{"formula": "Ca3AsBr3", "sg": "Pm-3m, no. 221", "xc": "DFT-PBEsol", "longitudinal acoustic velocity (polycrystalline average) [km s⁻¹]": 4.433, "shear sound speed (polycrystalline) [km s⁻¹]": 2.612, "elastic-constant Debye temperature T_D [K]": 281.5}
{"formula": "Ga3Al3AsSb5", "sg": "P1", "case": "neutral As-on-Sb antisite (site 3 of 5), 24-atom cell, from the pure elements", "xc": "PBE+D3(BJ)", "remark": "doubtful: it includes the strain energy of another functional's geometry", "E_form [eV]": -0.65}
{"formula": "ordered Cs2Na0.5Li0.5SbCl6", "sg": "I4/mmm, no. 139", "xc": "DFT-PBE", "directional harmonic mean hole mass ⟨1/m_h*⟩⁻¹ [m_0]": 0.341}
{"formula": "IrO2(001) surface", "sg": "Pa-3, no. 205", "case": "9.7 Å thick film", "xc": "revPBE", "work function [eV]": 5.28}
{"formula": "orthorhombic ZnSb(001) surface", "case": "12.3 Å thick film", "xc": "DFT-PBE", "mean nearest-neighbor separation [Å]": 2.637, "film thickness (nucleus to nucleus) [Å]": 10.31, "closest atom–atom distance [Å]": 2.595}
{"formula": "TlCl", "sg": "Fm-3m, no. 225", "xc": "DFT-PBE", "cell volume per atom [Å3/atom]": 34.6, "lab value": "TlCl (Pm-3m): volume = 29.68 Å³/atom (diffraction)"}
{"formula": "ordered SnTe0.25S0.75Se", "sg": "P3m1, no. 156", "case": "sheet, 1-layer-thick film", "xc": "HSE06@PBE", "ionization energy [eV]": 6.40}
{"formula": "SiO2", "sg": "C2, no. 5", "case": "Ag_Si defect (site 2 of 4), x_Ag = 25%", "xc": "DFT-PBE", "net spin magnetization integrated over the cell [Bohr magnetons]": 1, "largest on-site spin moment [Bohr magnetons]": 0.299}
{"formula": "LiNiSSe(11-20) surface", "sg": "P3m1, no. 156", "case": "5.2 Å thick film", "xc": "DFT-PBE", "remark": "doubtful: it includes the strain energy of another functional's geometry", "γ_surf [J/m^2]": 0.58}
{"formula": "SnGe2SeTe2", "sg": "P3m1, no. 156", "xc": "PW91", "directional harmonic mean hole mass ⟨1/m_h*⟩⁻¹ [m_0]": 0.205}
{"formula": "HfCoNiSi2", "sg": "C2/m, no. 12", "case": "Zn_Co defect, 1 of 6 replaced", "xc": "DFT-PBEsol", "remark": "doubtful", "net spin magnetization integrated over the cell [Bohr magnetons]": 0.761}
{"formula": "ordered Hf0.5Zr0.5C(10-10) surface", "sg": "R-3m, no. 166", "case": "4.7 Å thick film", "xc": "DFT-PBE", "remark": "doubtful: it includes the strain energy of another functional's geometry", "γ_surf [J/m^2]": 3.98}
{"formula": "NaSb", "sg": "P21/c, no. 14", "xc": "DFT-r2SCAN", "unit-cell parameter a [Å]": 6.790, "b [Å]": 6.334, "unit cell dimension c [Å]": 12.48, "mass density [g cm⁻³]": 4.029, "mean nearest-neighbor separation [Å]": 3.048, "lattice parameter β (conventional cell) [°]": 117.2, "lab value": "a = 6.8, b = 6.34, c = 12.48 Å (experimental cell quoted from Crystal Structures 1, on the paper's own axes), density = 4.03 g/cm³ (X-ray)"}
{"formula": "ordered Ta0.5Nb0.5Te4(100) surface", "sg": "P422, no. 89", "case": "19.4 Å thick film", "xc": "DFT-HSE06", "calculated E_gap [eV]": 0.00}
{"formula": "ordered Al0.5Ga0.5N(100) surface", "sg": "Pca21, no. 29", "case": "13.7 Å thick film", "xc": "HSE06@PBE", "ionization energy [eV]": 6.55}
{"formula": "MoCoSi", "sg": "F-43m", "xc": "DFT-PBE", "unit-cell parameter a [Å]": 5.545}
{"formula": "CaMg2N2", "sg": "P-3m1, no. 164", "xc": "PET-MAD-S 1.6 (machine-learned potential)", "cell volume per atom [Å3/atom]": 13.1}
{"formula": "beta-Sn3N4(0001) surface", "sg": "P63/m, no. 176", "case": "5.2 Å thick film", "xc": "DFT-r2SCAN", "mean nearest-neighbor separation [Å]": 2.005, "film thickness (nucleus to nucleus) [Å]": 4.611, "closest atom–atom distance [Å]": 1.941}
{"formula": "matlockite-type BaFI(100) surface", "case": "6.9 Å thick film", "xc": "DFT-PBEsol", "calculated smallest direct gap [eV]": 3.256}
{"formula": "CaHF(110) surface", "sg": "F-43m, no. 216", "case": "5.7 Å thick film", "xc": "DFT-PBE", "EA [eV]": 0.93}
{"formula": "Ga2AlAsSb2", "sg": "P3m1, no. 156", "case": "Al_As× defect, 24-atom supercell, elemental reference states", "xc": "DFT-PBEsol", "remark": "doubtful", "E_form [eV]": 1.98}
{"formula": "CuPt-ordered InGaAs2", "sg": "R3m", "case": "Cd substituting for Ga, 1 in 7", "xc": "DFT-PBE", "substitutional energy [eV]": 0.81}
{"formula": "WAu7", "sg": "Im-3m, no. 229", "xc": "DFT-r2SCAN", "remark": "doubtful: the cell and its end members may not have kept one structure", "ΔE_mix vs. Im-3m W and Im-3m Au [meV/atom]": 419.8}
{"formula": "ordered ZnSe0.5S0.5(11-20) surface", "sg": "P3m1, no. 156", "case": "3.9 Å thick film", "xc": "PBE0+D3(BJ)-ATM", "calculated E_gap [eV]": 4.71}